D022 TiAl3 (I4/mmm) by GGA-PBEsol -> resistivity ρ at 300 K 9.9 μΩ·cm; vs measured: TiAl3 (I4/mmm): resistivity 20 μΩ cm (film, approximate value)
rock-salt scandium monoarsenide (Fm$\bar{3}$m, no. 225), (001)-plane biaxial strain: +2.4% by r²SCAN -> resistivity ρ at 300 K 22.2 μΩ·cm; vs measured: unstrained ScAs (Fm-3m): resistivity 219 μΩ cm (powder, 300 K, four-lead)
Cu3Au-type ZrIr$_3$ by GGA-PBEsol -> resistivity ρ at 300 K 10.2 μΩ·cm
fluorite-type AuGa$_2$ by r²SCAN -> resistivity ρ at 300 K 10.3 μΩ·cm; vs measured: resistivity 13 μΩ cm (295 K, quoted from Jan et al.)
B1 lanthanum monosulphide, pressure: 1 GPa by GGA-PBEsol -> resistivity ρ at 300 K 13.8 μΩ·cm; vs measured: LaS (NaCl type, Fm-3m) at ambient pressure: resistivity 30 μΩ cm
potassium metal (Im$\bar{3}$m, no. 229), pressure: 1 GPa by r²SCAN -> resistivity ρ at 300 K 2.0 μΩ·cm; vs measured: K (Im-3m) at ambient pressure: resistivity 6.15 μΩ cm (273 K)
zirconium monocarbide (Fm$\bar{3}$m, no. 225), lattice parameters set to TiC values by r²SCAN -> resistivity ρ at 300 K 5.6 μΩ·cm; vs measured: unstrained ZrC (cubic, Fm-3m): resistivity 43 μΩ cm (approximate)
vanadium mononitride (P$\bar{6}$2m, no. 189) by r²SCAN -> resistivity ρ at 300 K 20.1 μΩ·cm; vs measured: VN (NaCl type, Fm-3m): resistivity 85.9 μΩ cm (298 K)